With r²SCAN, we obtain for α-nickel monosulfide (under uniaxial strain of -2.4% in the [1-100] direction) a volume per atom of 13.1 Å³ per atom. Measurements on unstrained NiS (P63/mmc) find a volume of 13.60 Å³/atom (diffraction).